DFT results

| crystal | space group | system | functional | remark | result | measured |
|---|---|---|---|---|---|---|
| beryllium mercury sulfide BeHg3S4 | No. 215 | - | r2SCAN | without LO-TO splitting | top zone-centre optical mode 464 cm-1 | - |
| calcium palladium telluride CaPdTe | No. 216 | - | r2SCAN-L | - | E_form -1.1 eV atom⁻¹ | - |
| Sc2AgSn | Fm-3m | - | PBEsol | - | V/N 20 Å^3/atom | - |
| SiO2 | No. 20 | under 6 GPa | r2SCAN | - | V/N 12 Å^3/atom | SiO2 (C2221) at ambient pressure: volume = 15.08 Å³/atom (diffraction) |